First-principles data

Within r²SCAN, Rb2Ga2Se3S (P1, no. 1) is found to have an atomic volume of 31.5 A^3/atom.
Within GGA-PBEsol, Ti2MnCo6As6 (R-3, no. 148) is found to have an atomic volume of 14.1 A^3/atom.
Within PET-MAD-S 1.6 (machine-learned potential), Y2Pt2In3 (C2/m, no. 12) is found to have an atomic volume of 22.2 A^3/atom.
Er2Zr2O7 (C2/m, no. 12) was studied in GGA-PBEsol, where its atomic volume equals 16.0 A^3/atom.
tantalum(IV) selenide (C2/m, no. 12) was studied in DFT-LDA, where its atomic volume equals 20.5 A^3/atom. In the lab, TaSe2 (P63/mmc) shows a volume of 21.75 Å³/atom (diffraction).
Within MACE-MPA-0 (machine-learned potential), LaPtGa2 (Cmcm, no. 63) is found to have an atomic volume of 21.7 A^3/atom.
NbPdZn2 (P4/mmm, no. 123) was studied in r²SCAN, where its atomic volume equals 14.9 A^3/atom.
Within SevenNet-0 (machine-learned potential), niobium(IV) oxide (Cmcm, no. 63) is found to have an atomic volume of 14.1 A^3/atom. Experiment gives NbO2 (I41/a) a volume of 11.68 Å³/atom (diffraction).